DFT results

RuTeSe [P2_13]
functional: DFT-HSE06
volume: 19.6 Å³ per atom

copper scandium sulfide CuScS2 [P3m1]
functional: DFT-r2SCAN
volume: 18.1 Å³ per atom
lab value: volume 18.40 Å³/atom (diffraction)

V2O3F [P4/m]
functional: r2SCAN+U
volume: 12.8 Å³ per atom

Ni5Ge4O13 [C2]
functional: r2SCAN+U
volume: 11.4 Å³ per atom

ScTi4C4O [P4_2/m]
functional: DFT-r2SCAN
volume: 10.4 Å³ per atom

calcium tin sulfide Ca4Sn3S5 [I4/mmm]
functional: r2SCAN+rVV10
volume: 24.9 Å³ per atom

zinc-blende InBi
functional: r2SCAN+rVV10
volume: 37.8 Å³ per atom
lab value: InBi (P4/nmm): volume 29.88 Å³/atom (diffraction)

magnesium zinc arsenide MgZn2As2 [P-3m1]
functional: DFT-r2SCAN
volume: 19.0 Å³ per atom

potassium sodium aluminum arsenide KNa5AlAs3 [P-1]
functional: DFT-r2SCAN
volume: 24.9 Å³ per atom

Na3In2Hf4N8F [P3m1]
functional: DFT-HSE06
volume: 12.6 Å³ per atom

gallium vanadium nitride GaV4N3 [P-6m2]
functional: DFT (LDA)
volume: 9.5 Å³ per atom

Mg3Rh4Al intermetallic [Im-3m]
functional: DFT-PBEsol
volume: 14.1 Å³ per atom

IrSi3As3 [Pmn2_1]
functional: DFT-r2SCAN
volume: 18.6 Å³ per atom

Co2(TeO3)Cl2 [P2_1/m]
functional: r2SCAN+U+rVV10
volume: 16.5 Å³ per atom

γ-Y2Si2O7
functional: DFT-r2SCAN
volume: 12.9 Å³ per atom
lab value: Y2Si2O7 (C2/m): volume 12.92 Å³/atom (280 K, diffraction)

Na2S3 [Pnma]
functional: r2SCAN+rVV10
volume: 21.0 Å³ per atom

bismuth indium telluride BiIn3Te4 [I4/mmm]
functional: r2SCAN+rVV10
volume: 31.0 Å³ per atom

V2Ga5 intermetallic [P4/mbm]
functional: DFT-r2SCAN
volume: 15.4 Å³ per atom
lab value: volume 15.47 Å³/atom (diffraction)

Cs4Hg3Zn3Ge2Se12 [C2/c]
functional: DFT-r2SCAN
volume: 31.4 Å³ per atom

rock-salt SrTe
functional: DFT-r2SCAN
volume: 37.7 Å³ per atom

barium yttrium ruthenium oxide Ba3YRuO6 [R-3c]
functional: DFT-r2SCAN
volume: 16.2 Å³ per atom

lithium dysprosium vanadium oxide LiDy6VO12 [Cm]
functional: DFT-r2SCAN
volume: 13.3 Å³ per atom

copper nickel oxide CuNi4O5 [Cmcm]
functional: r2SCAN+U
volume: 9.3 Å³ per atom

Hf6Os5Hg intermetallic [P4/mmm]
functional: DFT-PBEsol
volume: 17.4 Å³ per atom